Simulation summary

[PBEsol] cadmium telluride, +1.5% (001) biaxial strain: cell volume per atom = 34.7 Å^3/atom [measured: unstrained CdTe (F-43m): volume 34.01 Å³/atom (diffraction)]
[EAM (force field)] TiCuAl2 in P4/mmm (remark: doubtful: it relaxed to a cell whose proportions differ from the given one's by over 8%): incompressibility = 78 GPa
[PET-MAD-S 1.6+D3(BJ) (machine-learned potential)] NaLi2Sb in Fm-3m, under an applied pressure of 7.5 GPa: lattice thermal conductivity at 300 K, averaged over x, y and z = 13.24 W/(m K), mean κ_lat of the monoisotopic crystal at T = 300 K = 14.33 W/(m K)
[PBE+D3(BJ)] rock-salt BaTe in Fm-3m, +0.75% uniaxial strain along [001]: cell volume per atom = 42.7 Å^3/atom [measured: unstrained BaTe (Fm-3m): volume 42.62 Å³/atom (diffraction)]